Computed values

La2Ag3CuSn4 (P-4m2), neutral Ag-on-Sn antisite (site 2 of 3), 30 atoms per supercell
functional: HSE06
DOS within ~0.4 eV of E_F: 0.311 states/eV per atom

K3Cl2I (P-3m1), (11-20) surface, 6.9 Å film
functional: PBEsol
specific surface energy: 0.23 J/m²

Mg2Ir5GaB2 (P4/mbm), In at the Ga position, sublattice concentration 1/4
functional: r2SCAN+rVV10
remark: doubtful
DOS within ~0.4 eV of E_F: 0.269 states/eV per atom

Ca3La2 (R-3m)
functional: PBEsol
remark: without LO-TO splitting
highest phonon wavenumber at q = 0 (without LO–TO splitting): 147 1/cm

InGaSe2 (Imm2), sheet, 1 layer
functional: r2SCAN+D3(BJ)
E_vac − E_CBM: 3.96 eV

K2CaSn2S4 (C2/m), (100) surface, 6.5 Å film
functional: HSE06
calculated direct band gap: 2.290 eV

TaSn3S8 (P2/m), neutral Cu interstitial, 24-atom supercell, elemental reference states
functional: r2SCAN+D3(BJ)
E_f: -0.16 eV

VPd3 (Pm-3m), Mo at the vanadium position, sublattice concentration 1/8
functional: LDA
DOS within ~0.4 eV of E_F: 1.021 states/eV per atom
spin polarization near E_F: 69.67 %
net μ_spin per cell: 10.34 Bohr magnetons
largest on-site spin moment: 1.332 Bohr magnetons

BaYCo4P4 (P4/mmm), (101) surface, 10.6 Å film
functional: HSE06
DOS within ~0.2 eV of E_F: 0.290 states/eV per atom

HfTiGaC (P-3m1), Ge at the C position (next to 6 Ti), sublattice concentration 1/8
functional: PBEsol
ΔE_sub: 2.78 eV

ordered W0.5Mo4.5Ge3 (C2), Pb at the Mo position (6-fold site), sublattice concentration 1/18
functional: r2SCAN
DOS within ~0.4 eV of E_F: 0.709 states/eV per atom

Sr2SnO4 (Cmce), Pb substituting for Sr, 1 in 8
functional: AM05
calculated widest DOS gap near the Fermi level E_F: 2.728 eV
calculated energy gap between occupied and unoccupied states: 2.728 eV
experiment: undoped Sr2SnO4 (Cmce): optical gap 4.6 eV (roughly, at an unstated temperature, by optical absorption)